Computed values

Compound & Space group & Case & lab value & Theory & Remark & Calculated E_g [eV] \\
\hline
ZrWO5 & I4mm & - & - & r2SCAN & - & 1.80 \\
Cu3In2AlO6 & C2/m & - & - & AM05 & - & 0.60 \\
SrAu2Se4 & I41/a & - & - & HSE06@PBE & - & 0.95 \\
TiNbCo4Al2 & R-3m & - & - & PBE & - & 0.00 \\
cubic RbPbBr3 & Pm-3m & on the lattice of CsPbBr3 & - & GW (G0W0@PBE) & - & 2.48 \\
Ti2CN & Pmm2 & +2.4% biaxial strain in the (100) plane & - & LDA & - & 0.00 \\
Cs2Sn2Cl3Br3 & Pmm2 & -2.4% biaxial strain in the (001) plane & unstrained CsSnCl1.5Br1.5 (alloy, Pm-3m): band gap 2.26 eV (diffuse reflectance) & HSE06 & - & 1.05 \\
GeSi3O8 & C2 & +2.4% uniaxial strain along [010] & - & HSE06@PBE & - & 6.70 \\
B5N2P3 & Imm2 & +1% biaxial strain in the (010) plane & - & HSE06@PBE & - & 1.50 \\
AgBiO2 & P4mm & at 1.5 GPa & - & HSE06 & doubtful: the step to a band edge, which was taken from another method's bands, may not hold here & 0.73 \\
CdCl2 & R-3m & -0.75% uniaxial strain along [1-100] & unstrained CdCl2 (R-3m): band gap 6.4 eV (single crystal, near-normal-incidence reflectance) & LDA & - & 3.10 \\
WMoS2Te2 & P3m1 & - & - & PBE & - & 0.40 \\
LaScO3 & P3m1 & at 12 GPa & LaScO3 (Pnma) at ambient pressure: band gap 6.0 eV (onset of optical conductivity) & HSE06 & doubtful: the step to a band edge, which was taken from another method's bands, may not hold here & 5.27 \\
In3GaTe2Se2 & P3m1 & +3% biaxial strain in the (0001) plane & - & B3LYP & doubtful: the step to a band edge, which was taken from another method's bands, may not hold here & 0.15 \\
CsKSnCl6 & F-43m & -2.4% uniaxial strain along [001], other dimensions held & - & HSE06@PBE & - & 3.79 \\
ZrTiO4 & Cmmm & +1% biaxial strain in the (001) plane & unstrained ZrTiO4 (alloy, Pbcn): band gap 3.65 eV (diffuse reflectance at room temperature) & vdW-DF-C09 & - & 2.07 \\
Ga2NAs & Cm & -1% biaxial strain in the (001) plane & - & r2SCAN & - & 0.00 \\
Hf2VSe6 & - & sheet & - & PW91 & - & 0.00 \\
AlBO3 & R-3c & on the lattice of ScBO3 & - & r2SCAN & - & 4.66 \\
CsRbLi4I6 & C2/m & - & - & rVV10 & - & 3.26 \\
MgZnCd2F8 & Immm & - & - & PBE & - & 3.49 \\
rock-salt NaBr & - & - & band gap 7.5 eV (NaCl structure, approximate value) & GW (G0W0@PBE) & - & 6.80 \\
In5Al3P7As & Cm & +1.5% biaxial strain in the (001) plane & - & PBE0@PBE & - & 2.59 \\
Zn2SeTe & R3m & - & ZnSe0.5Te0.5 (alloy, F-43m): band gap 2.3 eV & HSE06 & - & 1.58 \\